DFT results

With PBE+D3(BJ), we obtain for Ge5Sn2C5 (Pm) a N(E) within ~0.4 eV of EF of 0.215 states/eV per atom. Calculations on a sheet of PAsO4 (Pnma, no. 62) (number of layers: 1) with r2SCAN+D3(BJ) yield a cleavage energy of 0.92 J m-2. With DFT-PBE, we obtain for MgZnH3F (Cm) a volume per atom of 10.2 Å³ per atom. Experimentally, Sn3N4 (Fd-3m) has an ionisation energy of 5.9 eV (film). With r2SCAN+rVV10, we obtain for the (0001) surface of beta-Sn3N4 (P63/m) (8.6 Å film) an IP of 5.94 eV. Calculations on BaNi2PAs (I4mm, no. 107) with DFT-PBEsol yield an a-axis length of 3.961 Å, a lattice constant c of 11.89 Å, a density of 6.421 g cm⁻³, an avg. NN distance rNN of 2.472 Å and a shortest interatomic distance of 2.224 Å. With DFT-PBEsol, we obtain for a neutral Si vacancy (site 3 of 7) in CGe4Si7 (Cm, no. 8) (36-site supercell) a N(E) within ~0.4 eV of EF of 0.165 states/eV per atom. Calculations on Bi substituting for Se (site 4 of 4) in InGa3Se4 (P3m1) (1 in 16) with rev-vdW-DF2 (remark: doubtful) yield a net spin magnetization integrated over the cell of 0.228 μ_B and a largest local spin magnetic moment μ_spin of 0.017 μ_B. With PBE+D3(BJ), we obtain for a P-on-Te substitution in Sb3TeSe2 (P-3m1, no. 164) (substituted fraction x = 1/8) an a-axis length of 4.141 Å, a lattice constant c of 22.42 Å, a mean dopant-site bond length (CN = 6) of 2.946 Å and a relative change in mean atomic volume of -1.253 %. With MS2, we obtain for a sheet of Hf3TaS3Se5 (Pm, no. 6) (2L) a work function φ of 5.23 eV. Calculations on a sheet of Ga2SeS (C2/m, no. 12) (number of layers: 1) with HSE06@PBE yield an electron affinity (EA) of 3.50 eV. With DFT-PBEsol, we obtain for YScInN3 (Pmmm, no. 47) (remark: doubtful) an average high-frequency dielectric constant of 10.62 and a direction-averaged n(0) of 3.258. Calculations on CoAgCu(110) surface (I4mm, no. 107) (thickness t = 3.7 Å) with DFT (LDA) yield a net spin moment of 0.59 μB per atom. With HSE06@PBE, we obtain for CaLiAs (P-62m, no. 189) a theoretical minimum vertical band gap of 2.165 eV. Calculations on a sheet of NbWTe4 (Cm, no. 8) (number of layers: 1) with DFT-PBE yield a work function φ of 4.85 eV. With DFT-r2SCAN, we obtain for Sn3Ge3Se3Te2S (Amm2) (remark: doubtful: it includes the strain energy of another functional's geometry) a mixing energy relative to SnGeSeTe and SnGeSeS in the Amm2 structure of 9.966 meV per atom. With DFT-r2SCAN, we obtain for Pb substituting for Ag (site 5 of 5) in Ag5HgSn2 (Pm) (5% Pb) an a-axis length of 5.806 Å, a unit-cell parameter b of 4.730 Å, a lattice constant c of 5.971 Å, a mean dopant-site bond length (CN = 12) of 3.251 Å and a relative change in mean atomic volume of 3.989 %. Calculations on a Sb-on-As substitution (site 4 of 4) in In3GaAs4 (R3m, no. 160) (substituted fraction x = 1/16) with DFT-PBEsol yield a substitution energy E_sub of 0.57 eV. Calculations on PbSnSe2(11-20) surface (R-3m, no. 166) (thickness t = 4.3 Å) with DFT-PBE yield a surface energy σ of 0.15 J m-2. Calculations on a (110) film of cesium hexabromoplatinate (≈8 Å thick, Br → I substitution at the outermost Br sites) with DFT-HSE06 yield an IP of 6.29 eV. Calculations on Ga2AlSb2As (Cm, no. 8) with DFT-r2SCAN (remark: doubtful: it includes the strain energy of another functional's geometry) yield a mixing energy relative to Ga2AlSb3 and Ga2AlAs3 in the Cm structure of 21.46 meV per atom. With DFT-PBEsol, we obtain for MgCdIn3AlO8 (R3m, no. 160) a density of 6.014 g cm⁻³, an avg. NN distance rNN of 2.032 Å, an a-axis length of 6.333 Å, a lattice constant c of 15.17 Å, a mean Mg–neighbor distance (4 nearest neighbors) of 2.066 Å and a mean Cd–neighbor distance (4 nearest neighbors) of 2.161 Å. With DFT-PBE, we obtain for CuTiSn(10-10) surface (P6_3mc, no. 186) (thickness t = 15.3 Å) a work function φ of 4.50 eV. With DFT-r2SCAN, we obtain for the (110) surface of NaNO2 (Imm2) (5.9 Å film) an electron affinity (EA) of 2.97 eV. Calculations on scheelite-type hafnium germanate(001) surface (thickness t = 7.9 Å) with DFT-PBE yield an electron affinity (EA) of 4.03 eV. With MACE-MPA-0+D3(BJ) (machine-learned potential), we obtain for InAlO3 (R3c, no. 161) a volume per atom of 10.3 Å³ per atom. Calculations on AlGa3O6 (R3, no. 146) with DFT-PBE yield a formation energy of -2.11 eV per atom. Experimentally, SnSe (orthorhombic (GeS-type, Pnma)) has an electron affinity of 4.03 eV ((100) face, photoemission plus optical absorption). With rev-vdW-DF2, we obtain for a sheet of alpha-tin selenide (3L) (remark: doubtful: the k-points may have missed a band edge, or a crossing of bands) an electron affinity (EA) of 3.80 eV. With DFT-PBEsol, we obtain for LiTlGe (P6_3mc, no. 186) (remark: without LO-TO splitting) a top zone-centre optical mode of 213 cm-1. Calculations on Ag2NiSn(100) surface (P4/nmm, no. 129) (thickness t = 4.2 Å) with DFT-PBEsol yield a work function φ of 4.33 eV. With PET-MAD-S 1.6 (machine-learned potential), we obtain for PtNiGe2(010) surface (P2_1/m, no. 11) (thickness t = 3.6 Å) a surface energy σ of 1.03 J m-2. Calculations on cesium strontium chloride (Cmcm, no. 63) with DFT-PBE yield a bulk modulus B of 17 GPa. Calculations on a neutral S vacancy (3-fold site) in antimony trisulfide (R-3m, no. 166) (35-atom cell, S-rich growth conditions) with MACE-MPA-0 (machine-learned potential) (remark: doubtful: it includes the strain energy of another functional's geometry) yield an energy of formation of 0.96 eV.